Calculations on a hexagonal GaVC2(10-10) slab [#186] (14.3 Å slab) with PBE yield a calculated band gap of 0.25 eV.
Calculations on a tetragonal BaCdPF(100) slab [#129] (6.6 Å slab) with r2SCAN yield a calculated band gap of 1.06 eV.
With HSE06, we obtain for the (11-20) surface of O3-NaCoO2 [R-3m] (7.2 Å film) a calculated band gap of 2.29 eV.
Calculations on a tetragonal SnGeO4(100) slab [#119] (3.9 Å slab) with HSE06@PBE yield a calculated band gap of 4.04 eV.
Calculations on monoclinic SnGeSi2O8 [#6] with LAK yield a calculated band gap of 3.37 eV.
With PBE0@PBE, we obtain for the (11-20) surface of CaGaGeH [P3m1] (6.2 Å film) a calculated band gap of 1.41 eV.
Calculations on spinel ZnCr2Se4 with HSE06 yield a calculated band gap of 1.19 eV. When ZnCr2Se4 (Fd-3m) is measured, the band gap is 1.3 eV (295 K, optical).
With GW (G0W0 from PBEsol), we obtain for orthorhombic Al2Ga2P3As [#38] a calculated band gap of 1.92 eV.